Compound; Space group; Case; Functional; Result; observed
monoclinic Sr2Bi2O2Te3; C2/m; neutral Te-on-Bi antisite defect, 27-atom simulation cell; r²SCAN+D3(BJ); "theoretical largest gap near E_F 0.542 eV; theoretical E_LUMO − E_HOMO 0.000 eV"; -
scheelite-type CaMoO4; I4_1/a; vanadium replacing Mo, 1-in-8 replacement; hybrid DFT (HSE06); "theoretical largest gap near E_F 3.838 eV; theoretical E_LUMO − E_HOMO 0.640 eV; cell spin magnetic moment 1 μB; largest local spin magnetic moment μ_spin 0.251 μB"; undoped CaMoO4 (tetragonal scheelite, I41/a): band gap 3.79 eV (powder, UV-vis diffuse reflectance)